[HSE06+D3(BJ)] AlLaSb₂S₆ in R3m: E_form = -1.0 eV atom⁻¹
[r2SCAN meta-GGA] AlCs₂Cl₅ in P4/mmm: E_form = -2.1 eV atom⁻¹
[r2SCAN+rVV10] Ni₂NbSi₂ in I4/mmm: E_form = -0.6 eV atom⁻¹
[GAM] Zr₃ZnN in Pmmm: E_form = -0.5 eV atom⁻¹
[DFT-LDA] Au₄Ti in I4/m: E_form = -0.3 eV atom⁻¹
[DFT (PBEsol)] Be2Au in Fd-3m: E_form = -0.2 eV atom⁻¹
[DFT (PBEsol)] Ag2CuSbS4 in I-4: E_form = -0.2 eV atom⁻¹
[r2SCAN+D3(BJ)] InPt₂Y₂ in Immm: E_form = -1.1 eV atom⁻¹
[r2SCAN meta-GGA] GaAlSc in Cmcm: E_form = -0.6 eV atom⁻¹
[DFT (PBEsol)] Ca₃BaTe₄ in Cmmm: E_form = -1.7 eV atom⁻¹
[DFT (PBEsol)] Ga₄In₂P₃Sb₃ in P3m1: E_form = -0.2 eV atom⁻¹
[PET-OMAD-S (machine-learned potential)] Ga₂Ag₃Sr in P6/mmm: E_form = -0.3 eV atom⁻¹
[DFT (PBEsol)] sodium sulfide in P4₂/mnm: E_form = -1.0 eV atom⁻¹ [expt.: Na2S (Fm-3m): formation enthalpy -365 kJ/mol (298 K, thermochemical tables)]
[DFT (PBEsol)] In4GaAsP4 in R3m: E_form = -0.2 eV atom⁻¹
[DFT (PBEsol)] Co₂LaSrN₂ in P4̄m2: E_form = -0.7 eV atom⁻¹
[DFT (PBEsol)] NbKS₃ in Amm2: E_form = -1.0 eV atom⁻¹
[r2SCAN+D3(BJ)] Sn₂S₂SeTe in P3m1: E_form = -0.4 eV atom⁻¹
[DFT (PBEsol)] WTa₂Ge₆ in C222: E_form = -0.2 eV atom⁻¹
[DFT (PBEsol)] AlInGa2N2As2 in Pm: E_form = -0.3 eV atom⁻¹
[HSE06 hybrid DFT] SnAg₂TeO₆ in R3: E_form = -0.9 eV atom⁻¹
[PET-OMat-S (machine-learned potential)] SnSi3Ge4 in Pm: E_form = 0.1 eV atom⁻¹
[HSE06 hybrid DFT] La₂AsTe in P4/mmm (remark: doubtful: it includes the strain energy of another functional's geometry): E_form = -1.8 eV atom⁻¹
[r2SCAN meta-GGA] Cs2SrCdCl6 in Fm-3m: E_form = -2.2 eV atom⁻¹
[r2SCAN+D3(BJ)-ATM] Rh4As4Se3S in Cm: E_form = -0.7 eV atom⁻¹